First-principles data

With PBEsol+SOC, we obtain for UPdSb2 (P4/nmm) (under biaxial strain of +1% in the (001) plane) a net magnetic moment of 0.00 μB per atom.

Calculations on TiCr2AlC2 (P63/mmc) with r2SCAN yield a net magnetic moment of 0.45 μB per atom.

With rev-vdW-DF2, we obtain for TaMn2S6 (C2/m) (spins alternating (010) planes) a net magnetic moment of 0.00 μB per atom.

Calculations on Co5Ga (Cmmm) (FM state) with PBEsol yield a net magnetic moment of 1.12 μB per atom.

With mBEEF, we obtain for TiTa4Fe5 (P4/mmm) (under biaxial strain of -2.4% in the (001) plane) (remark: doubtful) a net magnetic moment of 0.41 μB per atom.

With LDA, we obtain for NiRe2O8 (P-3) (magnetic configuration: parallel) a net magnetic moment of 0.18 μB per atom.

With TM, we obtain for Fe2B (I4/mcm) a net magnetic moment of 1.26 μB per atom. In the lab, Fe2B (I4/mcm) shows a saturation moment per atom of 1.27 μB (0 K, absolute saturation).

Calculations on W5Mo4Fe (P4/mmm) (fixed Nb5Mo4Fe cell) with MS-PBEl yield a net magnetic moment of 0.22 μB per atom.

With rVV10, we obtain for TiVS4 (P-3m1) (fixed HfVS4 cell) a net magnetic moment of 0.17 μB per atom.

Calculations on Sr3NiPtO6 (R-3c) with EV93 yield a net magnetic moment of 0.18 μB per atom.

With GAM, we obtain for Fe3NiSi4 (R3) a net magnetic moment of 0.29 μB per atom.

Calculations on PtNi (R-3m) with BEEF-vdW yield a net magnetic moment of 0.50 μB per atom. Measurements on Ni0.5Pt0.5 (alloy, Fm-3m) find a saturation moment per atom of 0.22 μB (average moment per atom).

Calculations on Cu5Fe (Cmmm) with PBEsol yield a net magnetic moment of 0.45 μB per atom.

Calculations on Fe4PtPd (F-43m) (+1% uniaxial strain parallel to [001]) with PBEsol yield a net magnetic moment of 1.65 μB per atom.

Calculations on PuAl3 (Pm-3m) ((001)-plane biaxial strain: +4.5%, cell clamped out of plane) with rVV10 yield a net magnetic moment of 0.00 μB per atom.

Calculations on GdZnAsO (P4/nmm) with PBEsol yield a net magnetic moment of 1.75 μB per atom.

Calculations on Sr2MnTaO6 (Fm-3m) with r²SCAN+SOC yield a net magnetic moment of 0.40 μB per atom.

Calculations on B20 CrGe (P213) with optB86b-vdW yield a net magnetic moment of 0.36 μB per atom.

With r2SCAN, we obtain for Cu2CoGaSe4 (Fmm2) (magnetic configuration: parallel) a net magnetic moment of 0.29 μB per atom.

Calculations on AsNi2GaO6 (R3) with CAM-B3LYP yield a net magnetic moment of 0.00 μB per atom.

Calculations on RhMnNi2Se8 (C2/m) (under an applied pressure of 2 GPa) with rVV10 (remark: not the ground state) yield a net magnetic moment of 0.21 μB per atom.

With PBEsol+SOC, we obtain for CaFeSb2O6 (R3) (fixed CaFeBi2O6 cell) a net magnetic moment of 0.40 μB per atom.

Calculations on Sr3RuO6 (R-3) with AM05 yield a net magnetic moment of 0.20 μB per atom.

With PBEsol, we obtain for CdCr2VO6 (R3) (under uniaxial strain of +3% in the [11-20] direction, other dimensions fixed) a net magnetic moment of 0.70 μB per atom.

With PBEsol, we obtain for hexagonal GdPdAl a net magnetic moment of 2.37 μB per atom.

With BEEF-vdW, we obtain for Mn2Ru2PdPt5Ni6 (Fmm2) a net magnetic moment of 1.00 μB per atom.

Calculations on FeCN2 (Cmcm) with HSE06 yield a net magnetic moment of 0.00 μB per atom.

Calculations on RuInF6 (R-3m) with MGGAC (remark: not the ground state) yield a net magnetic moment of 0.38 μB per atom.

With PBEsol, we obtain for Cr2TaHfC4 (P2/m) (remark: not the ground state) a net magnetic moment of 0.36 μB per atom.

Calculations on FeInF6 (R-3m) with HSE06 (remark: not the ground state) yield a net magnetic moment of 0.62 μB per atom.

Calculations on AgFe2SbTe4 (Aem2) (-2.4% biaxial strain in the (001) plane) with PBEsol yield a net magnetic moment of 0.04 μB per atom.

With mBEEF, we obtain for FePd4Au (Pmmm) (magnetic configuration: parallel) a net magnetic moment of 0.73 μB per atom.